Calculations on Cd2HgZnSe3S in Pmm2 with DFT-PBEsol yield a mean atomic volume of 25.8 Å³ per atom.
Calculations on PbNi2Sn2O7 in I4/mmm (lattice parameters set to BaNi2Sn2O7 values) with SevenNet-0 (machine-learned potential) yield a lowest zone-centre optic mode frequency (negative when imaginary) of -76.66 1/cm.
Calculations on pyrochlore Lu2Ti2O7 in Fd-3m (at 1.5 GPa) with HSEsol yield a theoretical E_g (direct) of 4.305 eV.
With DFT-PBEsol, we obtain for Y2WN4 in Fddd (lattice parameters set to La2WN4 values) (remark: doubtful) an average electronic part of the relative permittivity of 6.728 and a directionally averaged long-wavelength refractive index of 2.594.
With DFT-r2SCAN, we obtain for Cs2KPdCl5F in Cm a ΔE_f of -1.76 eV atom⁻¹.
Calculations on Ni3In in P63/mmc (+4.5% equibiaxial strain in (11-20)) with DFT-HSE06 yield a net magnetization of 0.53 Bohr magnetons per atom.
With DFT-r2SCAN, we obtain for TiTaRuAl5 in P4/mmm a density of electronic states g(E) within roughly 0.2 eV on either side of the Fermi level of 0.614 states/eV per atom.
Calculations on CdSiP2 in I-42d with optB88-vdW yield a theoretical E_g of 1.45 eV. As measured, CdSiP2 (I-42d) has a band gap of 2.2 eV.
With DFT-PBEsol, we obtain for GeN3Cl in P21/m a G_VRH of 6.82 GPa, an E_VRH of 16.13 GPa, a ν_H of 0.182, a polycrystalline longitudinal elastic wave velocity v_l of 2.429 km s⁻¹ and an isotropic aggregate V_S of 1.515 km s⁻¹.
Calculations on AsNO in P32 (lattice parameters set to PNO values) with DFT-HSE06 yield a theoretical E_g (direct) of 4.588 eV.
With DFT-PBEsol, we obtain for TaNb2W3 in P4/mmm a mean atomic volume of 16.5 Å³ per atom.
Calculations on KCuCl2 in I-42d (-0.75% equibiaxial strain in (001)) with CHGNet 0.3.0 (machine-learned potential) yield an E_strain of 0.403 meV/atom and a mean in-plane stress σ_∥ (positive = tensile) of -0.348 GPa.